DFT results

crystal; space group; system; theory; remark; result; experimental value
δ-MoN; P63mc; -; DFT-PBEsol; -; E_form -0.60 eV/atom; MoN (phase not stated): formation enthalpy = -70 kJ/mol, or -0.363 eV/atom
YB6; Pm-3m; -; vdW-DF-cx; -; "elastic constant C33 459 GPa; elastic constant C44 29.4 GPa; elastic constant C66 29.4 GPa"; -
B20 RuGe; -; -; LAK; -; average volume per atom 14.8 Å^3/atom; -
schafarzikite (FeSb2O4); -; -; vdW-DF-cx; -; "a-axis length 8.470 angstrom; cell parameter along the c axis 5.795 angstrom"; a = 8.609, c = 5.917 Å (tetragonal)
PdPb2; I4/mcm; -; revPBE; -; E_form -0.19 eV/atom; -
RbCaF3; Pm-3m; -; B3LYP; -; "elastic constant C33 105 GPa; elastic constant C44 20.6 GPa; elastic constant C66 20.6 GPa"; -
BaZnOS; Cmcm; -; MS2; -; "a-axis length 3.942 angstrom; lattice parameter b 12.880 angstrom; cell parameter along the c axis 6.093 angstrom"; a = 3.962, b = 12.854, c = 6.117 Å (240 K, diffraction, on the paper's own axes)
stannite Cu2ZnGeSe4; I-42m; -; optB88-vdW; -; "a-axis length 5.649 angstrom; cell parameter along the c axis 11.322 angstrom"; a = 5.62, c = 11.06 Å (stannite)
CsCdInTe3; C2/c; -; r²SCAN+rVV10; -; "a-axis length 12.591 angstrom; lattice parameter b 12.591 angstrom; cell parameter along the c axis 24.510 angstrom; lattice parameter β 97.37 deg"; -
Cd2SiO4; Fddd; structure relaxed at the r²SCAN level; AFQMC, under hydrostatic pressure; in a supercell of 14 atoms, carried to the infinite crystal by the RPA; bulk modulus K 121 GPa; bulk modulus = 119.2 GPa (single crystal, 298 K, single-crystal X-ray diffraction in a diamond-anvil cell to 9.51 GPa)
Bi4O3(BO3)2; P21/c; -; HSE06+D3; -; "a-axis length 11.034 angstrom; lattice parameter b 6.542 angstrom; cell parameter along the c axis 10.978 angstrom; lattice parameter β 91.05 deg"; -
Ni2ZrAl; Fm-3m; -; revTPSS; -; E_form -0.59 eV/atom; -
EuIn2As2; P6_3/mmc; -; r²SCAN+D3; -; average volume per atom 27.3 Å^3/atom; volume = 27.42 Å³/atom (90 K, diffraction)
monoclinic Cu2GeS3; -; -; LAK; -; "longitudinal sound velocity 5.42 km s⁻¹; transverse elastic wave velocity 2.99 km s⁻¹; Debye characteristic temperature 366 K"; longitudinal speed of sound = 5.66 km/s (298 K, ultrasonic), Debye temperature = 254 K (300 K)
fergusonite SmNbO4; -; -; r²SCAN+D3; -; "a-axis length 7.170 angstrom; lattice parameter b 11.150 angstrom; cell parameter along the c axis 5.133 angstrom; lattice parameter β 131.49 deg"; b = 11.18 Å (powder XRD, on the paper's own axes)
TlTiO(PO4); Pna2_1; -; BLYP; of the electrons alone, at long wavelengths; "refractive index 2.08; n_max − n_min 0.0604"; -